First-principles data

1. CrAgLiO4 in I-4, tetragonal, in the LiAgMoO4 lattice: DFT (PBEsol) bulk modulus B 30 GPa
2. ZnCaOTe in P6_3mc, hexagonal: GW (G₀W₀@PBEsol) calculated E_g^dir 2.615 eV
3. 21H-SiC in P3m1, +1% biaxial strain in the (0001) plane: DFT (r2SCAN) atomic volume 10.5 Å³/atom; vs experiment: unstrained SiC (24-layer polytype, R3m): volume = 10.37 Å³/atom (diffraction)
4. FeLaO3 in R-3c, rhombohedral, parallel spin alignment: hybrid DFT (HSE06) net magnetic moment μ 1.00 Bohr magnetons per atom; vs experiment: FeLaO3 (orthorhombic perovskite, Pnma): saturation moment per atom = 0.0088 μB (single crystal, in a saturating field, weak ferromagnetic moment of canted antiferromagnet)
5. Co7W in Fm-3m, cubic: BEEF-vdW average DOS within approximately ±0.2 eV of the Fermi level 0.961 states/eV per atom, spin polarisation of the electronic states near the Fermi level -73.98 %, highest spin moment of any atom 1.979 μ_B
6. AlAgNiTi in F-43m, cubic: PET-OMat-S (machine-learned potential) atomic volume 14.7 Å³/atom
7. CrCdF6 in R-3, rhombohedral: r2SCAN+rVV10 enthalpy of formation -2.68 eV per atom
8. Li2RbBrCl2 in Immm, orthorhombic, uniaxial strain ∥ [010]: +1.6%: DFT-LDA (remark: doubtful) reciprocal of the direction-averaged inverse hole effective mass 1.212 m0